DFT results

According to GGA-PBEsol, HfNi12Zn3 in Im-3m, #229 (wavelength: 633, thickness: 10) has a least plasma energy over polarisations of 3.78 eV, a ratio of the second-greatest to the greatest of the three principal plasma energies of 1, a reflectance at 633 nm of 65 %, a plasmonic quality −ε1/ε2 at 633 nm of 0.30, a lightness L* of 84 and a redness a* of 0.00.
According to r²SCAN+rVV10, SnH6S2Cl6 in P321, #150 has a volume of 17.8 Å³/atom.
At the r²SCAN level, the (10-1) face of ordered Ga0.25Al0.75N in Cm, #8 shows a surface energy of 2.28 J/m2.
At the r²SCAN+U level, Hg2W3O8 in P63mc, #186 shows a formation energy of -1.45 eV/atom.
At the r²SCAN+rVV10 level, C2H5N3S2 in P21/c shows a volume of 11.7 Å³/atom.
According to r²SCAN, ordered Hf0.5Ti0.5N in P4/mmm, #123 has a density of 9.90 g/cm³, an energy above competing phases of 46 meV/atom, a cohesive energy of 7.07 eV/atom and a states at Fermi level of 0.40 per eV per atom.
According to Boltzmann equation in the hybrid HSE06, with Pb's mass set to 87.6, PbGe(BO3)2 in R-3 (temperature: 300, mass of: Pb, mass: 87.6) has a mean lattice thermal conductivity at 300 K by the Boltzmann equation in HSE06, with one element's mass changed of 5.64 W/(m K), a lattice thermal conductivity in its best direction at 300 K by the Boltzmann equation in HSE06, with one element's mass changed of 6.78 W/(m K), a lattice thermal conductivity in its worst direction at 300 K by the Boltzmann equation in HSE06, with one element's mass changed of 3.36 W/(m K), a ratio of the best direction's lattice thermal conductivity to the worst's at 300 K by the Boltzmann equation in HSE06, with one element's mass changed of 2.02, a mean lattice thermal conductivity with one isotope of each element at 300 K by the Boltzmann equation in HSE06, with one element's mass changed of 5.71 W/(m K) and a mean width of the phonons, as a share of their frequency, at 300 K by the Boltzmann equation in HSE06, with one element's mass changed of 1.88 %.
According to r²SCAN, Fe5Al6 in Immm, #71 has a shear modulus of 79 GPa and a Young's modulus of 198 GPa.
According to phonons alone in PBEsol, at 300 K, Sc3TaN4 in Cmmm has a mean free path of electrons at 300 K of 8.7 nm.
According to r²SCAN+rVV10, monoclinic ZrMo2O8 in C2/c, #15 has a density of 4.82 g/cm³, an energy above competing phases of -6 meV/atom and a cohesive energy of 6.27 eV/atom. In experiments on ZrMo2O8 (C2/c), the density is 4.771 g/cm³ (monoclinic, powder, X-ray density, X-ray diffraction).
According to r²SCAN, Li3RuO4 in P2/c, #13 has a volume of 8.9 Å³/atom. Experimentally, it has a volume of 8.96 Å³/atom (293 K, diffraction).
At the r²SCAN with independent particles and HSE06's gap level, tetragonal LaOF in P4/nmm shows a Abbe number of 52.3, a spread of the onset of absorption between polarisations of 0.07 eV, an electronic permittivity by independent particles of 3.24, a limiting solar efficiency of a film 500 nm thick of 0.0 % and an absorption coefficient at 589 nm of 0.00 per μm.
At the r²SCAN level, RuGa2 in Fddd, #70 shows a lattice thermal conductivity in its best direction at 300 K by the Boltzmann equation in r2SCAN of 10.39 W/(m K).
According to r²SCAN, the (101) face of BaP8 in P-1, #2 has a work function of 3.68 eV.
At the r²SCAN level, Y2MgGe2 in P4/mbm shows a product of λ and the phonons' mean square energy in r2SCAN, with any correction for spin-orbit coupling of 74 meV² and a logarithmic mean energy of the phonons that couple of 18.3 meV.
According to Boltzmann equation in the hybrid HSE06, CdGaSbTe in R3m, #160 (temperature: 300) has a mean lattice thermal conductivity at 300 K by the Boltzmann equation in HSE06 of 8.07 W/(m K), a lattice thermal conductivity in its worst direction at 300 K by the Boltzmann equation in HSE06 of 6.92 W/(m K), a ratio of the best direction's lattice thermal conductivity to the worst's at 300 K by the Boltzmann equation in HSE06 of 1.25 and a mean width of the phonons, as a share of their frequency, at 300 K by the Boltzmann equation in HSE06 of 0.98 %.
At the r²SCAN+U level, MgCo2O4 in Fd-3m shows a volume of 9.4 Å³/atom.
According to r²SCAN, Au8GeS6 in Pna21, #33 has a density of 8.74 g/cm³, an energy above competing phases of 80 meV/atom and a cohesive energy of 3.36 eV/atom.
At the r²SCAN level, the (021) surface of ZnPt3O6 in Cmmm shows an ionization potential of 6.09 eV.
At the r²SCAN level, Tl2CeCu2Se4 in C2/m shows a bulk modulus of 36 GPa.
According to r²SCAN, Cr5Ga in Cmmm, #65 has a largest atomic moment of 2.66 μB, a magnetisation of 0.43 T and a size of the spin polarisation at Fermi level of 31 %.
At the r²SCAN+rVV10 level, Ni4Sb3Se5 in R3, #146 shows a magnetic moment of 0.00 μB/atom.
According to r²SCAN+U+rVV10, CsTlMnCl4 in P4/nmm has a shear modulus of 7 GPa and a Young's modulus of 20 GPa.
According to r²SCAN, CaAl4 in I4/mmm, #139 has a redness a* less yellowness b* of 8.9.